First-principles data

PO2 in Fdd2, #43 was studied in HSE, where its computed smallest direct gap equals 4.75 eV, its density equals 2.16 g/cc and its formation energy ΔEcp relative to the most competing phases equals 81 meV/atom. Experimentally, PO2 (phase not stated) has a density of 2.54 g/cm³ (single crystal, 296 K).
Cd4Al6O12S in I-43m was studied in r²SCAN, where its magnetic moment equals 0.00 μ_B/atom.
Within r²SCAN, TaVH3 in P4/nmm is found to have a volume of 7.8 Å³ per atom.
Within r2SCAN+rVV10, BiB3S6 in P2_1/c, #14 (remark: without LO-TO splitting) is found to have a highest optical phonon frequency at Γ of 985 cm⁻¹.
CaH2F4 in Fddd, #70 was studied in r²SCAN, where its density equals 2.66 g/cc and its formation energy ΔEcp relative to the most competing phases equals -38 meV/atom. Experiment gives CaH2F4 (phase not stated) a density of 2.613 g/cm³.
RbF in Pm-3m was studied in r2SCAN+rVV10, where its volume equals 18.7 Å³ per atom. Experiment gives RbF (Fm-3m) a volume of 22.43 Å³/atom (diffraction).
BiPbLa6 in Fm-3m, #225 was studied in r²SCAN, where its density equals 7.92 g/cc, its formation energy ΔEcp relative to the most competing phases equals 45 meV/atom and its DOS at the Fermi level equals 1.31 per eV per atom.
NbSr2O4 in P4/mmm, #123 (wavelength: 633, thickness: 10) was studied in r2SCAN+rVV10, where its variation of reflectance R with polarisation at 633 nm equals 69 points.
HfMoSe4 in Pm was studied in r2SCAN+rVV10, where its volume equals 22.4 Å³ per atom.
SnSiP in P-3m1, #164 was studied in r²SCAN, where its RMS Fermi velocity vF,rms equals 7.45 10⁵ m/s and its r2SCAN plasma frequency spread Δωp (max − min) equals 4.43 eV.
LiPd3H4 in Pm-3m was studied in GGA-PBEsol, where its density equals 8.50 g/cc and its DOS at the Fermi level equals 0.28 per eV per atom.
Within r²SCAN, Hf2SrS4 in P2/m, #10 is found to have a computed band gap of 0.00 eV.
Within r2SCAN, for one domain at 0 K, NbVO5 in P4 is found to have a magnitude of d33 along [001] of 22.9 pC/N.
Al2CaTe4 in I422, #97 was studied in r2SCAN+rVV10, where its magnetic moment equals 0.00 μ_B/atom.
Sn3Tl4O8 in P-3m1, #164 (carriers: holes) was studied in HSE, where its minimum vertical separation between the two highest valence bands near the VBM (HSE06) equals 0.76 eV.
Within TASK, HgS2C2N2 in C2/m, #12 is found to have a computed offset of the lowest direct gap above the band gap from the TASK meta-GGA of 0.14 eV.